## HfN [Fm-3m], on the lattice of InN
DFT-PBEsol results
DOS within ~0.2 eV of E_F: 0.339 states/eV per atom
Fermi-surface average of v_F: 10.02 10⁵ m/s
polycrystalline shear modulus in the Voigt-Reuss-Hill approximation: 125.1 GPa
E_VRH: 305.0 GPa
C11: 388.6 GPa
C12: 76.75 GPa
expt.: unstrained HfN (Fm-3m): C12 119 GPa (295 K, neutron scattering); unstrained HfN (fcc, Fm-3m): Young's modulus 530 GPa; unstrained HfN (rock salt, Fm-3m): shear modulus 174 GPa, C11 679 GPa

## monoclinic Li2AgF3 [No. 12]
DFT-PBE results
calculated density: 4.436 g/cm^3
average distance from each atom to its closest neighbor: 2.069 angstrom
cell parameter a: 5.435 angstrom
b: 9.423 angstrom
c lattice constant: 5.496 angstrom
lattice angle β of the conventional cell: 108.0 degrees

## 2H delafossite CuGaO2, +1% biaxial strain in the (0001) plane
DFT-PBE results
remark: without LO-TO splitting
highest Γ-point phonon frequency: 712 cm-1
expt.: unstrained CuGaO2 (rhombohedral delafossite, R-3m): highest zone-centre phonon 729 cm⁻¹ (Raman spectroscopy)

## Nowotny–Juza LiZnN, +1.6% biaxial strain in the (110) plane
HSE06@PBE results
calculated lowest direct band-gap energy E_dir: 1.734 eV
expt.: unstrained LiZnN (F-43m): band gap 1.98 eV (photoacoustic spectroscopy)

## hexagonal MoSSe [No. 187], +6.75% shear strain between [11-20] and [1-100]
PBE+D3(BJ) results
calculated energy gap: 0.67 eV
expt.: MoSSe (P3m1): band gap 1.96 eV (film, 1 layer, 13 K, scanning tunnelling spectroscopy)

## PbSnO3 [Amm2], +0.75% biaxial strain in the (010) plane
DFT (LDA) results
volume: 13.5 A^3/atom
expt.: unstrained PbSnO3 (Fd-3m): volume 15.39 Å³/atom (diffraction)

## berndtite (SnS2) [No. 164]
DFT (LDA) results
calculated lowest direct band-gap energy E_dir: 1.341 eV
expt.: smallest direct gap 2.88 eV (optical measurement)

## tetragonal NbW [No. 123], on the lattice of NbRu
rSCAN results
calculated energy gap: 0.00 eV